Simulation summary

| Crystal | Symmetry | Case | Functional | Result | measured |
|---|---|---|---|---|---|
| defect chalcopyrite HgAl2Se4 | - | - | r²SCAN+rVV10 | formation enthalpy -0.8 eV per atom | - |
| RaRh2Si2 | I4/mmm | - | DFT-PBE | calculated density 7.44 g/cm3; crystal binding energy relative to isolated atoms 5.16 eV per atom; Fermi-level density of states 0.28 per eV per atom | - |
| Li3BN2 | I4_1/amd | - | DFT-r2SCAN | cell volume per atom 9 Å³/atom | Li3BN2 (P42/mnm): volume = 9.45 Å³/atom (diffraction) |
| antiperovskite Sc3InN | Pm-3m | (110) surface | DFT-r2SCAN | E_vac − E_F 2.8 eV | - |
| Cs2Al2Sb2O7 | P-3m1 | - | DFT-r2SCAN | formation enthalpy -2.3 eV per atom | - |
| PbZnTeO6 | P312 | - | r²SCAN+rVV10 | cell volume per atom 12 Å³/atom | - |
| Lu2SnSe4 | Fd-3m | - | r²SCAN+rVV10 | total magnetic moment per atom 0.0 μB per atom | - |
| InAlS3 | C2/m | - | DFT-HSE06 | energy above the convex hull of competing phases 38 meV atom⁻¹ | - |
| Rb2PtH6 | Fm-3m | - | DFT-r2SCAN | formation enthalpy -0.5 eV per atom | - |
| NiP | P63/mmc | - | DFT-r2SCAN | total magnetic moment per atom 0.0 μB per atom | - |
| BMe2Cl, 100 °C | - | - | B3LYP-D3(BJ) | transition-structure energy on the oxide substrate 0.26 eV; reaction energy on oxide -0.49 eV | - |
| LaAu | Cmcm | - | DFT-PBEsol | cell volume per atom 27 Å³/atom | - |
| Na2HfF6 | C2/c | - | DFT-r2SCAN | calculated energy band gap 7.7 eV | - |
| SiH3(NiPr2) at a temperature of 100 °C | - | - | B3LYP-D3(BJ) | reaction energy on oxide -0.71 eV | - |
| LaAgPb | P6_3mc | - | DFT-PBEsol | calculated density 9.50 g/cm3; Fermi-level density of states 0.11 per eV per atom | - |
| Ge, doped with 10^20.02 cm⁻³ Ga, grown at 850 °C | - | - | r²SCAN | log₁₀ of the valence-band hole concentration in cm⁻³ 20.02; common logarithm of the solubility per cubic centimeter 20.91; μ − μ_sat -0.669 eV | - |